| formula | symmetry | case | method | calculated bandgap [eV] | lab value |
|---|---|---|---|---|---|
| ScN | P63/mmc | - | DFT (LDA) | 0.26 | ScN (Fm-3m): band gap 0.9 eV |
| monoclinic Sn2Ge3SiN8 | Pm, monoclinic | +2% biaxial strain parallel to (001) | DFT (PBE) | 1.05 | - |
| cubic KCsO | F-43m, cubic | - | PBE+D3(BJ) | 1.85 | - |
| GaAlO3 | R3c | - | GW (G0W0 from PBE) | 5.74 | GaAlO3 (alloy, R-3c): band gap 6.45 eV (film, XPS energy-loss onset) |